According to LDA, TiAuZnAl in Pmmm has a formation energy of -0.47 eV per atom.
According to PET-OMat-S (machine-learned potential), scandium ruthenium cobalt phosphide (ScRuCoP2) in I-4m2, tetragonal has a formation energy of -0.94 eV per atom.
According to SCAN, B2CS in I-42d, tetragonal (remark: doubtful: it includes the strain energy of another functional's geometry) has a formation energy of -0.28 eV per atom.
According to PET-OMat-S (machine-learned potential), the Sr-Pt-In compound Sr2Pt2In in Immm, orthorhombic has a formation energy of -0.79 eV per atom.
According to HSE06, magnesium aluminum titanium oxide (MgAl2TiO6) in R3, rhombohedral has a formation energy of -3.08 eV per atom.
At the r2SCAN level, the Zr-Mo-Cu compound Zr2MoCu in P4/mmm, tetragonal shows a formation energy of -0.10 eV per atom.
According to LDA, BaMgTeSe in Pm has a formation energy of -1.46 eV per atom.
At the rVV10 level, Cl4GaOTa in C2, monoclinic shows a formation energy of -1.71 eV per atom.
At the SevenNet-l3i5 (machine-learned potential) level, cesium rubidium sodium phosphide (CsRbNaP) in P6_3mc, hexagonal shows a formation energy of -0.24 eV per atom.
According to r2SCAN, LiZrNO in Pmmn has a formation energy of -2.37 eV per atom.
According to WC, the W-Rh compound WRh4 in I4/m, tetragonal has a formation energy of -0.16 eV per atom.
At the PBEsol level, Ac2H4S2Sr in I4/mmm, tetragonal shows a formation energy of -1.26 eV per atom.
According to PET-OMat-S (machine-learned potential), Ca2SSb2Sr2 in I4/mmm, tetragonal has a formation energy of -1.33 eV per atom.
At the PET-OMAD-S (machine-learned potential) level, In4Te3 (tetraindium tritelluride) in R-3m, rhombohedral shows a formation energy of -0.26 eV per atom. As measured, In4Te3 (Pnnm) has a formation enthalpy of -235.5 kJ/mol (powder, 298.15 K, bomb calorimetry of the reaction with Te to InTe).
According to PBEsol, the Ag-Au compound Ag3Au in P6_3/mmc, hexagonal has a formation energy of -0.03 eV per atom.
According to MACE-MPA-0 (machine-learned potential), ordered EuMgSi0.5Ge0.5 in Pmc2_1, orthorhombic has a formation energy of -0.53 eV per atom.
At the PBEsol level, La3P2Se in Immm, orthorhombic shows a formation energy of -1.78 eV per atom.
At the MS2 level, Sr2SnF8 in C2/m (remark: doubtful: it includes the strain energy of another functional's geometry) shows a formation energy of -3.33 eV per atom.
According to OFR2, strontium gold zinc silicide (SrAuZnSi2) in I-4m2, tetragonal has a formation energy of -0.46 eV per atom.
At the PBEsol level, the Ti-Ni-Ag compound Ti4NiAg in P4/mmm, tetragonal shows a formation energy of -0.20 eV per atom.
According to r²SCAN+rVV10, ordered Ti0.8Zr0.2SSe in P3m1, trigonal has a formation energy of -1.49 eV per atom.
At the r2SCAN level, the Hf-Au-Cu-Zn compound HfAuCuZn in F-43m, cubic shows a formation energy of -0.32 eV per atom.
According to r²SCAN+D4, ordered ZnSe0.5Te0.5 in R3m, rhombohedral (remark: doubtful: it includes the strain energy of another functional's geometry) has a formation energy of -0.67 eV per atom.
According to AM05, the Pd-Sn compound PdSn2 in Pnnm, orthorhombic has a formation energy of -0.39 eV per atom. In experiments on PdSn2 (I41/acd), the formation enthalpy is -150 kJ/mol (at 300 K, by direct drop calorimetry).
According to MACE-MPA-0 (machine-learned potential), Au2Cu3 in R-3m has a formation energy of 0.06 eV per atom.
At the LDA level, rubidium yttrium indium chloride (RbYIn2Cl6) in R3, rhombohedral (remark: doubtful: it includes the strain energy of another functional's geometry) shows a formation energy of -1.77 eV per atom.
According to LDA, GeMoS6Zr in P3m1, trigonal has a formation energy of -0.91 eV per atom.
According to r²SCAN+SOC, Zn4SSeTe2 in Cm (remark: doubtful: it includes the strain energy of another functional's geometry) has a formation energy of -0.68 eV per atom.
At the optB88-vdW level, ordered PbS0.5Se0.5 in I4_1/amd, tetragonal shows a formation energy of -0.70 eV per atom.
According to PET-OMat-S (machine-learned potential), copper thallium aluminum sulfide (Cu2TlAlS4) in I-42m, tetragonal has a formation energy of -0.52 eV per atom.
According to HSE06, the Sc-Mo-Al compound Sc2MoAl3 in R-3m, rhombohedral has a formation energy of -0.48 eV per atom.
At the PBEsol level, Pb2GeSi9 in P3m1 shows a formation energy of 0.23 eV per atom.